Calculated properties

We ran PET-OMAD-S+D3(BJ) (machine-learned potential) on InGa3Al2N6 (space group Cm, monoclinic) and found that its ΔE_f is -0.83 eV atom⁻¹.

We ran PBE+U on CrFeNb2O8 (space group Imm2, orthorhombic) and found that its ΔE_f is -2.60 eV atom⁻¹.

When CdMgSeTe (space group P4/mmm, tetragonal) is calculated with PBE, the ΔE_f is -0.64 eV atom⁻¹.

We ran MS2 on ScTaB4 (space group Pmmm, orthorhombic) (remark: doubtful: it includes the strain energy of another functional's geometry) and found that its ΔE_f is -0.88 eV atom⁻¹.

When InGa2AlSb4 (space group Cm, monoclinic) is calculated with PBEsol, the ΔE_f is -0.10 eV atom⁻¹.

When ZnSnO3 (space group R3c) is calculated with r²SCAN (remark: doubtful: it includes the strain energy of another functional's geometry), the ΔE_f is -1.80 eV atom⁻¹.

We ran SCAN on Mn3SnN (space group Pm-3m, cubic) (remark: doubtful) and found that its ΔE_f is -0.21 eV atom⁻¹.

When YSc2GaN4 (space group I4/mmm, tetragonal) is calculated with LDA (remark: doubtful: it includes the strain energy of another functional's geometry), the ΔE_f is -1.69 eV atom⁻¹.

We ran revTPSS on Fe3Ni2 (space group P4/mmm, tetragonal) (remark: doubtful: it includes the strain energy of another functional's geometry) and found that its ΔE_f is -0.02 eV atom⁻¹.

We ran r²SCAN on LaHfNO2 (space group Pmma, orthorhombic) and found that its ΔE_f is -3.10 eV atom⁻¹.

We ran r²SCAN on Mg2CdZnSe4 (space group P4/mmm, tetragonal) and found that its ΔE_f is -1.00 eV atom⁻¹.

We ran r²SCAN on Sr2TiIrO6 (space group P4/mcc, tetragonal) (remark: doubtful: it includes the strain energy of another functional's geometry) and found that its ΔE_f is -2.66 eV atom⁻¹.

When Al4P2AsSb (space group R3m, rhombohedral) is calculated with PET-OMat-S (machine-learned potential), the ΔE_f is -0.42 eV atom⁻¹.

When ReMnPt4Ga2 (space group R-3m, rhombohedral) is calculated with PET-OMat-S (machine-learned potential), the ΔE_f is -0.15 eV atom⁻¹.

When GaAl2N3 (space group P3m1) (P3m1 order with 17% unlike pairs) is calculated with LDA, the ΔE_f is -1.43 eV atom⁻¹.

When TiNb3Ru4 (space group Cmmm, orthorhombic) is calculated with PBE, the ΔE_f is -0.35 eV atom⁻¹.

We ran revTPSS on Sr2IrVO6 (space group I4/m, tetragonal) (remark: doubtful: it includes the strain energy of another functional's geometry) and found that its ΔE_f is -2.21 eV atom⁻¹.

When ordered NiGe0.125Si0.875 (space group Pm, monoclinic) is calculated with r²SCAN, the ΔE_f is -0.45 eV atom⁻¹.

We ran r²SCAN on ZrNiSi2 (space group P4/mmm, tetragonal) (remark: doubtful: it includes the strain energy of another functional's geometry) and found that its ΔE_f is -0.43 eV atom⁻¹.

When Bi2Fe4O9 (space group P21/c) is calculated with PBE+U, the ΔE_f is -1.68 eV atom⁻¹.

When ordered Ta0.5Nb0.5P (space group C2, monoclinic) is calculated with LDA (remark: doubtful: it includes the strain energy of another functional's geometry), the ΔE_f is -1.07 eV atom⁻¹.

We ran PW91 on SnWO5 (space group Amm2) (remark: doubtful: it includes the strain energy of another functional's geometry) and found that its ΔE_f is -1.80 eV atom⁻¹.

When NiAu7 (space group Fm-3m, cubic) is calculated with LDA (remark: doubtful: it includes the strain energy of another functional's geometry), the ΔE_f is 0.12 eV atom⁻¹.

We ran r²SCAN on Pb2HfTiO6 (space group P4mm, tetragonal) (P4mm before relaxation) (remark: doubtful: it includes the strain energy of another functional's geometry) and found that its ΔE_f is -2.71 eV atom⁻¹.

Experimentally, VO2 (P21/c) has a formation enthalpy of -713.8 kJ/mol (298 K, Kubaschewski thermochemical tables). We ran PBE+D2 on VO2 (space group I4/m, tetragonal) (remark: doubtful: it includes the strain energy of another functional's geometry) and found that its ΔE_f is -2.35 eV atom⁻¹.

We ran RPBE on ScSi2NbO8 (space group I-4m2, tetragonal) (remark: doubtful: it includes the strain energy of another functional's geometry) and found that its ΔE_f is -2.65 eV atom⁻¹.

When WRuN2 (space group P63/mmc) is calculated with PET-OMat-S (machine-learned potential), the ΔE_f is 0.02 eV atom⁻¹.

We ran rev-vdW-DF2 on Sn2Ge2SSe3 (space group Pm) and found that its ΔE_f is -0.39 eV atom⁻¹.

We ran MS2 on Li2ScAsS4 (space group C2/m, monoclinic) and found that its ΔE_f is -1.29 eV atom⁻¹.

When RbInNi2F10 (space group Pmma, orthorhombic) is calculated with PBE+U, the ΔE_f is -2.27 eV atom⁻¹.

Experiment gives LiF (Fm-3m) a formation enthalpy of -616.9 kJ/mol (298 K, NIST-JANAF thermochemical tables). When zinc-blende LiF is calculated with SevenNet-0 (machine-learned potential), the ΔE_f is -2.90 eV atom⁻¹.

When Bi2CoAlO6 (space group Pmm2, orthorhombic) is calculated with LDA (remark: not the ground state; doubtful: it includes the strain energy of another functional's geometry), the ΔE_f is -1.67 eV atom⁻¹.